Calculated properties

1. Cd2Bi2S4IBr [Cm], +3.6% biaxial strain in the (001) plane, other dimensions held: PBEsol calculated smallest direct gap 1.570 eV
2. Hf2Sn3O10 [R-3m]: RPBE calculated smallest direct gap 1.317 eV
3. Y3TaO7 [Cmcm], at 16 GPa: PBEsol calculated smallest direct gap 3.401 eV
4. InGa2AlO6 [R3]: HSE06@PBE calculated smallest direct gap 4.814 eV
5. Li3ScGa2S6 (lithium scandium gallium sulfide), two-dimensional (2D) nanosheet: HSE06 calculated smallest direct gap 3.741 eV
6. tetragonal Sr2MgWO6 (strontium magnesium tungsten oxide) [I4/m], -1% biaxial strain in the (001) plane: HSE06@PBE calculated smallest direct gap 4.868 eV [measured: unstrained Sr2MgWO6 (I4/m): optical gap = 3.6 eV (at room temperature, from the onset of optical absorption)]
7. trigonal Zn6SeS2Te3 [P31m], +1.6% biaxial strain in the (0001) plane, other dimensions held: HSE06@PBE calculated smallest direct gap 1.160 eV
8. rhombohedral InS (indium sulfide) [R3m]: HSE06@PBE calculated smallest direct gap 1.310 eV [measured: InS (orthorhombic, Pnnm): smallest direct gap = 2.58 eV (single crystal, 10 K, optical absorption)]
9. SnSi4C5 [I-4m2]: r2SCAN calculated smallest direct gap 1.567 eV
10. cubic Sr3ZnO4 (strontium zinc oxide) [Pm-3m]: HSE06 calculated smallest direct gap 1.383 eV
11. monoclinic MgZn3O4 (magnesium zinc oxide) [Cm], +4.5% biaxial strain in the (001) plane, other dimensions held: PW91 calculated smallest direct gap 1.124 eV [measured: Mg0.25Zn0.75O (alloy, wurtzite, P63mc): band gap = 3.8 eV (film, 300 K, optical absorption)]
12. rhombohedral Cd3HgSeTe3 [R3m]: PBEsol0 calculated smallest direct gap 1.330 eV
13. wurtzite ZnO [P63mc], on the lattice of MgO: HSE06+D3(BJ)-ATM calculated smallest direct gap 2.580 eV [measured: unstrained ZnO (hexagonal, P63mc): band gap = 3.3 eV]
14. Pb2SeSO6 [Pm]: HSE06@PBE calculated smallest direct gap 4.128 eV
15. Ca3PCl3 perovskite: GW (G0W0 from PBE) calculated smallest direct gap 3.446 eV
16. 51R-SiC: PBE+D3 calculated smallest direct gap 3.092 eV [measured: SiC (3C, F-43m): smallest direct gap = 5.8 eV (X5v-X1c critical point transition, assigned with band calculation, reflectivity)]